Simulation summary

r²SCAN+SOC gives Cl3RbSr(0 0 1) in Pnma (11.4 Å film) a calculated energy gap of 5.33 eV.

HSE06+D3 predicts that a free-standing 2D crystal of S3Sb6Se2Te4 in Cm (2 layers) has a calculated energy gap of 0.79 eV.

TASK predicts that BiFO3S in P2_1/m has a calculated energy gap of 4.72 eV.

hybrid DFT (HSE06) gives NbRuTaW(1 1 0) in F-43m (9.0 Å film) a calculated energy gap of 0.00 eV.

DFT (r2SCAN) gives MoRb3Se4 in I-43m a calculated energy gap of 0.00 eV.

r²SCAN+D3(BJ) gives a free-standing 2D crystal of ordered MoSe1.5Te0.5 in P2/m (2 layers) a calculated energy gap of 1.01 eV. In experiments on MoSe1.5Te0.5 (alloy, P63/mmc), the optical gap is 1.42 eV (1 layer, photoluminescence peak).

hybrid DFT (HSE06) gives La3P2Pt3(1 1 0) in Cmcm (7.8 Å film) a calculated energy gap of 0.00 eV.

HISS predicts that Ag4In5(1 0 0) in C2/m (15.0 Å film) has a calculated energy gap of 0.00 eV.

HSE06+D3(BJ) gives ISbZn in P2_1/m a calculated energy gap of 1.13 eV.

HSE03 gives Ni3AgCu4 in Pmm2 a calculated energy gap of 0.00 eV.

r²SCAN+rVV10 predicts that the (101) surface of Pb2SeTe in P4/nmm (8.4 Å film) has a calculated energy gap of 0.76 eV. As measured, bulk PbSe0.5Te0.5 (alloy, Fm-3m) has a band gap of 0.3 eV (300 K, optical gap).

DFT (LDA) predicts that Al2CoCu in Fm-3m has a calculated energy gap of 0.00 eV.

hybrid DFT (HSE06) predicts that CdPb4S5(1 0 0) in I4/m (9.2 Å film) has a calculated energy gap of 1.73 eV.

WC predicts that CuInRhZr(1 1 0) in F-43m (9.1 Å film) has a calculated energy gap of 0.00 eV.

DFT (r2SCAN) gives GeKTe3 in P-1 a calculated energy gap of 0.94 eV.

hybrid DFT (HSE06) gives Al2Sc3Zn4(0 0 1) in C2/m (7.3 Å film) a calculated energy gap of 0.00 eV.